According to BLYP, CuLi2P in F-43m has a volume of 12.8 Å³/atom. In the lab, CuLi2P (P-3m1) shows a volume of 13.68 Å³/atom (diffraction).

At the HSE06 hybrid DFT level, Ti4Si3C in Pm-3m shows a volume of 14.7 Å³/atom.

According to HSE06 hybrid DFT, Gd3ScO in Pm-3m (-2.4% biaxial strain in the (001) plane) (remark: not the ground state) has a volume of 24.2 Å³/atom.

At the r2SCAN+rVV10 level, ZnCdMgS3 in P63mc shows a volume of 22.3 Å³/atom.

According to PET-OMat-S (machine-learned potential), Al2RhPt in I4/mmm has a volume of 14.1 Å³/atom.

At the r2SCAN+D3(BJ) level, ordered Zr0.25Ti0.75Te2 in R-3m shows a volume of 29.0 Å³/atom.

According to GGA-PBEsol, Li2BeSnSe4 in I-4 has a volume of 22.6 Å³/atom.

According to HSE06 hybrid DFT, AgLaOSe in P4/nmm (-2% uniaxial strain along [001]) has a volume of 19.9 Å³/atom.

At the HSE06 hybrid DFT level, Al2GaSb3 in I-4m2 (at 0.5 GPa) shows a volume of 29.0 Å³/atom.

According to PET-OMat-S+D3(BJ) (machine-learned potential), AlCd2NaS4 in I-42m has a volume of 23.6 Å³/atom.

At the rev-vdW-DF2 level, GeH3Cl in Cmc21 (at 3 GPa) shows a volume of 13.2 Å³/atom.

At the GGA-PBEsol level, InAl4NAs4 in Imm2 shows a volume of 20.8 Å³/atom.

According to PET-OMat-S (machine-learned potential), In2GaAsBi2 in Cm has a volume of 27.3 Å³/atom.

At the vdW-DF-C09 level, chalcopyrite AlAgS2 (+1% uniaxial strain along [001]) shows a volume of 21.1 Å³/atom. In experiments on unstrained AlAgS2 (I-42d), the volume is 20.80 Å³/atom (diffraction).

According to WC, ordered Mg0.75Hg0.25O in P-43m has a volume of 13.4 Å³/atom.

At the CHGNet 0.3.0 (machine-learned potential) level, scheelite-type ZrGeO4 shows a volume of 10.9 Å³/atom. When it is measured, the volume is 10.41 Å³/atom (diffraction).

At the r2SCAN meta-GGA level, Sn3STe2 in Cm shows a volume of 30.5 Å³/atom.

At the Stillinger-Weber (force field) level, ZnHgCd2Se4 in Cm (-0.8% biaxial strain in the (001) plane) shows a volume of 26.2 Å³/atom.

At the r2SCAN+SOC level, antiperovskite SnSr3O (+1.2% biaxial strain in the (001) plane) shows a volume of 27.7 Å³/atom.

According to BLYP, NiS in Fm-3m has a volume of 14.2 Å³/atom. Experiment gives NiS (R3m) a volume of 14.02 Å³/atom (diffraction).

At the GGA-PBEsol level, GaPtNb6 in Pm-3 shows a volume of 16.8 Å³/atom.

At the MACE-MPA-0 (machine-learned potential) level, Cu2RuW in I4/mmm shows a volume of 13.5 Å³/atom.

At the vdW-DF-cx level, IrSnSe4 in C2/m shows a volume of 23.3 Å³/atom.

According to SevenNet-l3i5 (machine-learned potential), Sr2CN2F2 in P-3m1 has a volume of 17.4 Å³/atom.

At the HSE12s level, CoFeLaP2 in I-4m2 shows a volume of 15.3 Å³/atom.

At the rVV10 level, SnSeTe in P-3m1 shows a volume of 29.3 Å³/atom.

At the DFT-LDA level, BaPtCd3 in I4mm shows a volume of 24.0 Å³/atom.

At the PET-OMat-S (machine-learned potential) level, bcc Ba (-3% biaxial strain in the (001) plane) shows a volume of 62.2 Å³/atom. In the lab, unstrained Ba (Im-3m) shows a volume of 62.50 Å³/atom (5 K, diffraction).

According to PET-OMAD-S (machine-learned potential), Pt2YGe2 in I4/mmm has a volume of 18.2 Å³/atom.

At the GGA-PBEsol level, SnGeSi in Imm2 shows a volume of 19.9 Å³/atom.

According to r2SCAN meta-GGA, In2GeBi2 in C2/m has a volume of 27.8 Å³/atom.

At the r2SCAN+SOC level, MoNi5 in Cmmm (at 4 GPa) shows a volume of 11.0 Å³/atom.